Calculated properties

TaSbO5 (P2/m) / DFT (r2SCAN) / volume per atom: 13.6 Å^3/atom
InScNP (P3m1) / DFT (r2SCAN) / volume per atom: 19.6 Å^3/atom
ordered Ta₀.₅Nb₀.₅ (P4/nmm), under biaxial strain of -2% in the (001) plane / PET-OMAD-S (machine-learned potential) / volume per atom: 17.4 Å^3/atom
CrF₃ (chromic fluoride) (R3̄c), under biaxial strain of +2.4% in the (0001) plane / PBEsol+U / volume per atom: 11.8 Å^3/atom
ordered Na₀.₇₅Li₀.₂₅S (P3̄m1), under biaxial strain of -2.4% in the (0001) plane / SevenNet-l3i5+D3(BJ) (machine-learned potential) / volume per atom: 18.8 Å^3/atom
Cd₆S₅Se (P4̄m2) / Stillinger-Weber (force field) / volume per atom: 25.3 Å^3/atom
zinc blende cadmium(II) selenide (F4̄3m), under biaxial strain of +1% in the (001) plane / MACE-MPA-0 (machine-learned potential) / volume per atom: 30.5 Å^3/atom; vs measured: unstrained CdSe (P63mc): volume 28.05 Å³/atom (diffraction)
ordered Hf₀.₅Zr₀.₂₅Ti₀.₂₅O₂ (Pmm2), under biaxial strain of +2% in the (001) plane / DFT-PBE / volume per atom: 20.2 Å^3/atom